formula & symmetry & system & theory & remark & result & lab value \\
\hline
CdPtVLi & F$\bar{4}$3m & - & r2SCAN & - & ΔH$_f$ -0.2 eV atom⁻¹ & - \\
Ga$_2$NiHf$_6$ & P$\bar{6}$2m & -0.5% uniaxial strain along [0001] & PBEsol & - & density of states within about 0.2 eV of the Fermi energy 1.020 states/eV per atom; uniaxial stress (+ tensile, − compressive) -0.832 GPa & - \\
AlFe$_6$Ge & P$\bar{6}$m2 & spins ferromagnetic & optB88-vdW & doubtful: it includes the strain energy of another functional's geometry & ΔH$_f$ -0.1 eV atom⁻¹ & - \\
AlGa$_3$N$_3$P & Pm & - & PBEsol & - & ΔH$_f$ -0.6 eV atom⁻¹ & - \\
Cd$_3$Mg$_2$Se$_3$Te$_2$ & R3m & -4.5% biaxial strain in the (10-10) plane & r2SCAN & - & strain perpendicular to the (10$\bar{1}$0) plane 4.819 % & - \\
InB2N2As & Fmm2 & - & HSE06 & - & calculated smallest direct gap 1.162 eV & - \\
RhCo$_2$Fe & Pnma & - & PBEsol & - & average volume per atom 11 Å^3/atom & - \\
BiAs7S12 & Pm & -0.8% biaxial strain in the (010) plane & r²SCAN+D3(BJ) & - & a-axis length 10.91 angstrom; b-axis length 3.596 angstrom; lattice constant c 11.26 angstrom; density 4.203 g/cm³; average nearest-neighbour interatomic distance 2.317 angstrom; min. As–1NN distance 2.251 angstrom & - \\
cubic TaKO$_3$ & - & -1% biaxial strain in the (110) plane & GLLB-SC & - & calculated bandgap 4.5 eV & TaKO3 (Pm-3m): band gap 3.5 eV (n-type) \\
IrSeF & P3m1 & on the lattice of IrSF & LDA & doubtful: it relaxed to a cell whose proportions differ from the given one's by over 8% & bulk elastic modulus 146 GPa & - \\
Al$_4$Ni$_2$CoIr & Amm2 & - & r2SCAN & - & density of states within about 0.2 eV of the Fermi energy 0.335 states/eV per atom; spin polarization around the Fermi energy -5.63 %; highest spin moment of any atom 0.947 μ_B & - \\
Ca6SiGeO2 & P4/mmm & - & r2SCAN & - & ΔH$_f$ -1.7 eV atom⁻¹ & - \\
Cd5HgS4Se2 & P3m1 & - & M06-SX & - & calculated smallest direct gap 1.384 eV & - \\
Co$_3$U & R$\bar{3}$m & +3% biaxial strain in the (0001) plane & LDA & - & average volume per atom 13 Å^3/atom & - \\
Ag2InAsTe4 & I-4 & - & MS2 & - & CBM effective mass 0.29 m₀ & - \\
Cu$_2$Au$_6$Ca$_3$Ba & R3m & - & MACE-MPA-0 (machine-learned potential) & - & bulk elastic modulus 57 GPa & - \\
Ti4C3As & R-3m & - & PBEsol & - & average volume per atom 11 Å^3/atom & - \\
SiH2Br2 & C2/c & at 4 GPa & HSE06+D3 & - & distance from Br to its farthest first-shell neighbor 2.211 angstrom; (V − V$_0$)/V$_0$ -29.32 % & - \\
orthorhombic CoMnSi & Pnma & +2% uniaxial strain along [010] & MACE-MPA-0 (machine-learned potential) & - & average volume per atom 12 Å^3/atom & unstrained CoMnSi (Pnma): volume 12.34 Å³/atom (diffraction) \\
NbVRu3Si2 & R3m & +3% biaxial strain in the (0001) plane & LDA & - & density of states within about 0.2 eV of the Fermi energy 0.128 states/eV per atom & - \\
Ca3Nb2O8 & R-3m & - & MACE-MPA-0 (machine-learned potential) & - & average volume per atom 15 Å^3/atom & - \\
Al$_5$IrNb$_2$ & C2/m & - & v2-sregTM & - & density of states within about 0.2 eV of the Fermi energy 0.550 states/eV per atom & - \\
CoIr3 & Pm-3m & - & PBEsol+SOC & - & density of states within about 0.2 eV of the Fermi energy 1.358 states/eV per atom & - \\
MoCr$_3$Nb$_2$ & R$\bar{3}$m & - & HSE06 & - & ΔH$_f$ 0.6 eV atom⁻¹ & - \\